Simulation summary

NiTiSi4 (Amm2) (at 2 GPa) was studied in r2SCAN meta-GGA, where its volume equals 13.0 Å3/atom.
Within HSE06@PBE, a sheet of In4Se3S (+2% biaxial strain in its plane) (remark: doubtful) is found to have an E_vac − E_CBM of 4.57 eV.
In2CdPdLi4 (R3m) was studied in DFT (PBE), where its lattice parameter a equals 4.647 Å, its c-axis length equals 22.98 Å, its crystallographic density Dx equals 5.520 g/cm3 and its avg. NN distance rNN equals 2.767 Å.
Within DFT (PBEsol), Ni2GeSi (Pmn21) (+1% uniaxial strain along [010]) is found to have a DOS near EF (about ±0.2 eV) of 0.294 states/eV per atom, an E_strain of 0.644 meV atom⁻¹ and a σ (uniaxial, tension positive) of 1.572 GPa.
Ta3NbIr8 (P3m1) was studied in DFT (PBEsol), where its DOS near EF (about ±0.4 eV) equals 0.877 states/eV per atom.
Within DFT (PBEsol), Al3As2Sb (P3m1) is found to have an elastic Debye temperature θD of 338.3 K and a directionally averaged hole effective mass (harmonic mean) of 0.228 m₀.
Within DFT (PBE), Ga4Al4P5As3 (Cm) is found to have an enthalpy of formation of -0.48 eV/atom.
CrTiSe2 (P-3m1) was studied in DFT (PBE), where its volume equals 18.1 Å3/atom.
diamond cubic Si (Fd-3m) was studied in r2SCAN meta-GGA, where its volume equals 20.2 Å3/atom. As measured, it has a volume of 20.02 Å³/atom (298 K, diffraction).
orthorhombic perovskite TiBaO3 (+2.4% biaxial strain in the (100) plane) was studied in SevenNet-l3i5 (machine-learned potential), where its lowest q = 0 optical phonon frequency ν_opt (minus sign if imaginary) equals 136.0 1/cm.
Co20Ta3B6 (Fm-3m) was studied in DFT (PBE), where its enthalpy of formation equals -0.31 eV/atom.
MoW2TaN4 (P-3m1) (-1.6% biaxial strain in the (0001) plane) was studied in optB88-vdW, where its calculated VBM–CBM gap equals 0.00 eV.
H4ScNF4 (I4/mcm) (at 4 GPa) was studied in HSE06 hybrid DFT, where its calculated min. direct gap equals 8.355 eV.
ZrGeSi4N8 (R3m) (+1% biaxial strain in the (11-20) plane) was studied in DFT (PBE), where its E_strain equals 2.683 meV atom⁻¹ and its average in-plane normal stress (+ tensile, − compressive) equals 4.465 GPa.
HfSe2 (I-42d) was studied in MACE-MPA-0 (machine-learned potential), where its lowest q = 0 optical phonon frequency ν_opt (minus sign if imaginary) equals 44.68 1/cm.
Within DFT (PBEsol), Sn2Co2RuMn (P-3m1) is found to have a calculated VBM–CBM gap of 0.00 eV.
NaHP2O6 (R32) was studied in MACE-MPA-0 (machine-learned potential), where its volume equals 7.5 Å3/atom.
Pd2ThSi2 (I4/mmm) (+2.4% biaxial strain in the (001) plane, other dimensions held) was studied in SevenNet-l3i5 (machine-learned potential) (remark: without LO-TO splitting), where its top zone-centre optical mode equals 378 1/cm.
Within DFT (PBE), antifluorite Li2Se (+1.5% biaxial strain in the (110) plane) is found to have a lowest q = 0 optical phonon frequency ν_opt (minus sign if imaginary) of 250.4 1/cm, an average electronic part of the relative permittivity of 4.334 and a n_avg (long-wavelength limit, mean over directions) of 2.082.
Within optB86b-vdW, NbZrN2 (P-3m1) is found to have a DOS near EF (about ±0.4 eV) of 0.406 states/eV per atom.
In2Sb2PAs3 (Pmm2) (+3.38% shear strain between [010] and [001]) was studied in DFT (PBE) (remark: doubtful), where its DOS near EF (about ±0.2 eV) equals 0.261 states/eV per atom.
Within DFT (PBEsol), Zr3CN2 (C2/m) (C2/m order with 50% unlike pairs) is found to have an enthalpy of formation of -1.66 eV/atom.
A sheet of GeSb2STe3 (+3% uniaxial strain in its plane, at right angles to a shortest lattice vector, other dimensions held) was studied in HSE03, where its calculated VBM–CBM gap equals 0.44 eV.
Within DFT (PBE), ZrHfCN (R3m) is found to have an enthalpy of formation of -1.38 eV/atom.
Within PET-OMat-S (machine-learned potential), GaInAsSb (Pmm2) (+0.75% biaxial strain in the (010) plane) is found to have an E_strain of 0.940 meV atom⁻¹ and an average in-plane normal stress (+ tensile, − compressive) of 0.676 GPa.
Within DFT-LDA, Pb2TiSnO6 (P4mm) (-2% uniaxial strain along [110]) (remark: doubtful: it relaxed to a cell whose proportions differ from the given one's by over 8%) is found to have a volume of 13.0 Å3/atom.
CuNiCo2 (I4/mmm) was studied in DFT (PBE), where its net spin moment equals 0.96 μ_B/atom.
Within DFT-LDA, InAg (P4/mmm) (+3% biaxial strain in the (110) plane) is found to have a volume of 19.7 Å3/atom.
VBiPb2O6 (P4/mmm) was studied in DFT (PBEsol) (remark: not the ground state), where its density of states at the Fermi level equals 0.170 states/eV per atom, its spin polarization near the Fermi level equals 67.01 % and its maximum local spin moment equals 0.696 μ_B.
SiO2 (P6322) (at 8 GPa) was studied in HSE06@PBE, where its calculated VBM–CBM gap equals 7.48 eV. Measurements on SiO2 (phase not stated) at ambient pressure find a band gap of 9.0 eV (300 K).
VC (P-6m2) (-1% biaxial strain in the (0001) plane) was studied in WC, where its lowest q = 0 optical phonon frequency ν_opt (minus sign if imaginary) equals 509.4 1/cm.
Within MACE-MPA-0 (machine-learned potential), Zr5NbC3N3 (P3m1) is found to have an enthalpy of formation of -1.27 eV/atom.